Hf2CO (space group R-3m) / PBE / average DOS within approximately ±0.4 eV of the Fermi level: 0.268 states/eV per atom
Al3PAs2 (space group #156), (11-20) facet, film thickness 6.0 Å / HSE06 / theoretical smallest direct gap: 1.090 eV
layered hexagonal AlN (space group P63/mmc), (0001) surface, 14.6 Å film / PBE / E_vac − E_VBM: 5.20 eV [lab value: AlN (P63mc): ionisation energy = 9.5 eV (air-exposed epitaxial film, unchanged after sputter and anneal, synchrotron ARUPS)]
beta-InSe (space group P63/mmc), P substituting for Se, 1 in 16 / B3LYP / theoretical largest energy gap near the Fermi level: 0.566 eV / theoretical HOMO-LUMO energy gap ΔE_HL: 0.000 eV [lab value: InSe (P63/mmc): band gap = 1.34 eV (as the energy of the lowest free exciton, at 17 K, by optical absorption, on a single crystal)]
thallium bismuth sulfide (space group #166), neutral point defect S_Bi, supercell of 28 atoms / PBE / average outward relaxation of the first-neighbor shell around the defect: -0.141 Å / greatest distance moved by any host atom: 0.484 Å
AlB2N3 (space group #119) / r²SCAN / atomic volume: 7.3 A^3/atom
Y2BiO2 (space group #139) / PBE / theoretical band gap E_g: 0.00 eV [lab value: band gap = 0 eV (a metal, no gap)]
K2NiF4-type Sr2VO4, neutral vanadium self-interstitial, supercell of 35 atoms / PBEsol / average DOS within approximately ±0.4 eV of the Fermi level: 0.300 states/eV per atom / spin polarization near the Fermi level: 62.37 % / total spin moment per cell: 9.27 μ_B
Bi2SbAsSeTe5 (space group #6) / LDA (remark: doubtful: it includes the strain energy of another functional's geometry) / mixing enthalpy with respect to P2/m Bi2Sb2SeTe5 and P2/m Bi2As2SeTe5: -1.093 meV atom⁻¹
cubic triniobium tin, neutral point defect Nb_Sn, supercell of 32 atoms / PBEsol / average outward relaxation of the first-neighbor shell around the defect: -0.024 Å / greatest distance moved by any host atom: 0.028 Å
Zn3CdS3Se (space group #8) / Stillinger-Weber (force field) / atomic volume: 21.8 A^3/atom
Ti2SiGe (space group Pm), Zn substituting for Si (site 1 of 4), 1 in 8 / PBEsol / length of lattice vector a: 7.510 Å / lattice parameter b: 3.655 Å / lattice parameter c: 8.776 Å / ⟨d⟩ from the doped site to its 12 NNs: 2.752 Å / relative change in volume per atom: 0.426 %
Zr2SiGeO8 (space group I-4) / PBE / mixing enthalpy with respect to I41/a ZrGeO4 and I41/a ZrSiO4: 5.366 meV atom⁻¹
C11b Zr2Pd / r²SCAN (remark: doubtful: it includes the strain energy of another functional's geometry) / ΔH_f: -0.50 eV/atom
Na2ReIBr5, free-standing 2D crystal / PBE (remark: doubtful: it includes the strain energy of another functional's geometry) / enthalpy of mixing from the two-dimensional end members Na2ReI6 and Na2ReBr6 of the same structure type: 1.534 meV atom⁻¹
Ga2S2Te (space group #109), neutral point defect V_S, supercell of 30 atoms / PBE / theoretical largest energy gap near the Fermi level: 1.534 eV / theoretical HOMO-LUMO energy gap ΔE_HL: 1.534 eV
Sr2SbVO6 (space group #38) / PBEsol / atomic volume: 15.3 A^3/atom
GeSiO4 (space group #65) / PBEsol / ΔH_f: -2.22 eV/atom
GeSi5 (space group #156) / PW91 (remark: doubtful: it includes the strain energy of another functional's geometry) / ΔH_f: 0.01 eV/atom
Ge3Si3N8 (space group #159) / r²SCAN / length of lattice vector a: 7.957 Å / lattice parameter c: 5.785 Å
HfZrNb2O8 (space group I-42m) / r²SCAN (remark: doubtful: it includes the strain energy of another functional's geometry) / ΔH_f: -3.20 eV/atom
vulcanite CuTe (space group Pmmn) / rVV10 / atomic volume: 23.7 A^3/atom [lab value: volume = 22.45 Å³/atom (diffraction)]
3C-gallium(III) phosphide, (110) facet, film thickness 3.8 Å / r²SCAN / electron affinity: 3.70 eV [lab value: electron affinity = 3.74 eV ((110) face, photoemission ionisation energy less the band gap)]
Cd2Zn2S3Te (space group #156) / PET-MAD-S 1.6 (machine-learned potential) / ΔH_f: -0.74 eV/atom